First-principles data

Compound  Space group  System  Method  Result  lab value
Ni2PtFe  P-6m2, hexagonal  -2.4% [1-100] uniaxial strain  GGA-PBE  near-Fermi-level density of states (DOS, window half-width ≈ 0.2 eV) 1.038 states/eV per atom; Fermi velocity averaged over the Fermi surface 3.069 10⁵ m/s; spin polarization P close to the Fermi level -63.81 %; highest spin moment of any atom 2.707 Bohr magnetons; strain-induced change in total energy 6.956 meV/atom; uniaxial normal stress (compression negative) -6.939 GPa  -
Cr2PAs  P-6m2, hexagonal  1.5 GPa  GGA-PBE  a-axis length 3.500 Å; c-axis lattice parameter 5.546 Å; mass density 5.923 g/cc; mean nearest-neighbour distance 2.432 Å; shortest center-to-vertex distance in the As coordination polyhedron 2.491 Å; distance from As to its farthest first-shell neighbor 2.491 Å  -
ZnLi6Cl8  Fm-3m, cubic  -  LDA  V/N 16.3 Å³/atom  -
MoWSr2O6  Fm-3m, cubic  -  LDA+U  magnetic moment per atom 0.20 μB per atom  -
TeMoO6  P4mm  on the lattice of WMoO6  rSCAN  computed minimum direct energy gap 1.619 eV  -
molybdenum diselenide (MoSe2)  -  two-dimensional crystal  HSE03  computed band gap 0.00 eV  -
WO3  Cmcm  -  LDA  V/N 15.5 Å³/atom  WO3 (P21/c): volume = 13.22 Å³/atom (diffraction)
CuPt-ordered AlGaAs2  -  +3% [1-100] uniaxial strain  GW (G₀W₀@PBE)  computed minimum direct energy gap 1.165 eV  -
iron trigallide (FeGa3)  P4_2/mnm, tetragonal  -1% (001) biaxial strain  r²SCAN  a-axis length 6.125 Å; c-axis lattice parameter 6.552 Å; mass density 7.162 g/cc; mean nearest-neighbour distance 2.340 Å; shortest center-to-vertex distance in the Fe coordination polyhedron 2.311 Å; distance from Fe to its farthest first-shell neighbor 2.719 Å  unstrained FeGa3 (P42/mnm): a = 6.253, c = 6.546 Å (1.5 K, neutron powder diffraction)
NiTi2  Fm-3m  -  GGA-PBE  near-Fermi-level density of states (DOS, window half-width ≈ 0.2 eV) 1.839 states/eV per atom; Fermi velocity averaged over the Fermi surface 2.061 10⁵ m/s  -
BN  -  sheet, -0.75% biaxial strain in its plane  GGA-PBEsol  strain-induced change in total energy 3.635 meV/atom; mean in-plane stress (σxx + σyy)/2 (negative in compression) -2.800 N/m  -
WMoS2Se2  -  sheet  GGA-PBE  electron affinity 4.00 eV  -
anatase TiO2  I41/amd  -3% biaxial strain in the (110) plane, other dimensions held  GGA-PBEsol  computed band gap 2.04 eV  unstrained TiO2 (I41/amd): band gap = 3.4 eV
Ag4Co  P-1, triclinic  -  GGA-PBEsol  magnetic moment per atom 0.00 μB per atom  -
Cd2AsBr  P3m1, trigonal  +0.5% (0001) biaxial strain  GGA-PBE  computed band gap 0.00 eV  -
GeC  Pm  +2% uniaxial strain along [100]  r²SCAN  V/N 12.7 Å³/atom  -